Simulation summary

With rVV10, we obtain for Ta3CN2 (Amm2) a density of states within about 0.4 eV of the Fermi level of 0.253 states/eV per atom. Calculations on V2Mo2Se3Te5 (P3m1) with rev-vdW-DF2 yield a density of states within about 0.4 eV of the Fermi level of 0.418 states/eV per atom, a spin polarisation near the Fermi level of -19.90 % and a largest spin moment on one atom of 0.828 μB. Calculations on Hg1 S4 Sn2 Zn1 (P4/nmm) with vdW-DF-cx (remark: doubtful) yield a density of states within about 0.4 eV of the Fermi level of 0.240 states/eV per atom. Calculations on Cr6 Ge6 Y1 (P6/mmm) (+1% uniaxial strain along [0001]) with revTPSS yield a density of states within about 0.4 eV of the Fermi level of 0.741 states/eV per atom. With GGA-PBE, we obtain for TaNbC2 (Pmm2) a density of states within about 0.4 eV of the Fermi level of 0.731 states/eV per atom. Calculations on Hf3Zr3SiC2N3 (Cm) with LDA yield a density of states within about 0.4 eV of the Fermi level of 0.281 states/eV per atom. With GGA-PBE, we obtain for B2 MnNi (Pm-3m) (+1.2% biaxial strain in the (110) plane) (remark: not the ground state) a density of states within about 0.4 eV of the Fermi level of 0.861 states/eV per atom, a largest spin moment on one atom of 3.347 μB, an energy relative to the unstrained cell of 2.536 meV/atom and a mean in-plane stress, positive in tension of 2.973 GPa. Calculations on Ag5 In1 O6 Sb1 (P312) with LDA yield a density of states within about 0.4 eV of the Fermi level of 0.132 states/eV per atom. Calculations on N2 Nb1 V1 (Pmmn) with vdW-DF-cx yield a density of states within about 0.4 eV of the Fermi level of 0.290 states/eV per atom. Calculations on Pb3 Pd8 Si1 (P-6m2) with GGA-PBEsol yield a density of states within about 0.4 eV of the Fermi level of 0.461 states/eV per atom. With GGA-PBEsol, we obtain for Mn1 Pd1 Sb1 (I-4m2) (remark: not the ground state) a density of states within about 0.4 eV of the Fermi level of 0.464 states/eV per atom and a largest spin moment on one atom of 3.974 μB. In experiments on Mn1 Pd1 Sb1 (F-43m), the ordered moment is 3.95 μB (for Mn, XMCD sum rules). Calculations on hexagonal copper monoselenide (at 9 GPa) with GGA-PBEsol yield a density of states within about 0.4 eV of the Fermi level of 0.291 states/eV per atom. Calculations on orthorhombic dicobalt phosphide (-1.2% biaxial strain in the (100) plane) with GGA-PBEsol (remark: doubtful) yield a density of states within about 0.4 eV of the Fermi level of 0.959 states/eV per atom. With r²SCAN, we obtain for Hf2 N6 Ta1 Zr3 (P3m1) (-3% biaxial strain in the (0001) plane) a density of states within about 0.4 eV of the Fermi level of 0.296 states/eV per atom, an energy relative to the unstrained cell of 42.70 meV/atom and a mean in-plane stress, positive in tension of -20.39 GPa. Calculations on Ba2 Ni3 O7 Sc1 (Pmmm) (at 8 GPa) with r²SCAN yield a density of states within about 0.4 eV of the Fermi level of 0.277 states/eV per atom, a spin polarisation near the Fermi level of -29.69 % and a largest spin moment on one atom of 1.089 μB. With GGA-PBE, we obtain for Al6 As1 N5 (Cm) a density of states within about 0.4 eV of the Fermi level of 0.030 states/eV per atom.